Simulation summary

r2SCAN predicts that MnAs (space group P6_3/mmc, hexagonal) (relaxed from P63/mmc) (remark: doubtful) has a formation enthalpy of -0.47 eV/atom. Measurements on it find a formation enthalpy of -56.9 kJ/mol. rVV10 gives NaCl-type InTe a formation enthalpy of -0.30 eV/atom. When InTe (I4/mcm) is measured, the formation enthalpy is -17.2 kcal/mol (298 K). AM05 predicts that alpha-CsPbI3 has a formation enthalpy of -1.07 eV/atom. When CsPbI3 (Pnma) is measured, the formation enthalpy is -538.9 kJ/mol (solution calorimetry in DMSO). MACE-MPA-0 (machine-learned potential) gives ZrWSi4 (space group F222, orthorhombic) a formation enthalpy of -0.34 eV/atom.